When Co3Pd2Ge2Si3 [Cmmm] (on the lattice of Ru3Pd2Ge2Si3) is calculated with AM05, the net spin moment is 0.15 μ_B/atom.
When Cu7In3 [No. 5] (+1% uniaxial strain along [010]) is calculated with PET-OMAD-S (machine-learned potential), the atomic volume is 14.3 A^3/atom. As measured, unstrained Cu7In3 (P-1) has a volume of 14.67 Å³/atom (diffraction).
When NbO6RuSr2 [No. 87] (+0.75% biaxial strain in the (001) plane) is calculated with MACE-MPA-0 (machine-learned potential), the strain energy per atom is 0.987 meV atom⁻¹ and the average in-plane normal stress (+ tensile, − compressive) is 1.594 GPa.
We ran PBEsol on Al3AsP2 [No. 44] and found that its harmonic average of the effective mass of holes over crystal directions is 0.308 mₑ, its shear modulus (VRH average) is 43.61 GPa, its modulus of elasticity (Hill average) is 111.1 GPa, its Hill-averaged Poisson ratio is 0.274 and its empirically estimated Vickers hardness is 6.585 GPa.
When NbPtS4 [No. 10] is calculated with PBE+D3(BJ), the atomic volume is 18.8 A^3/atom.
When Ga2Al4PAs5 [Cm] is calculated with GW (G0W0@PBE), the computed lowest direct bandgap is 1.809 eV.
We ran MACE-MPA-0 (machine-learned potential) on Al7Cu [No. 12] and found that its atomic volume is 15.8 A^3/atom.
We ran SevenNet-0 (machine-learned potential) on AlGa4P5 [No. 8] and found that its shear modulus (VRH average) is 28.26 GPa, its modulus of elasticity (Hill average) is 75.12 GPa, its Hill-averaged Poisson ratio is 0.329, its empirically estimated Vickers hardness is 4.267 GPa, its polycrystalline P-wave velocity is 5.504 km s⁻¹ and its v_t (polycrystal) is 2.777 km s⁻¹.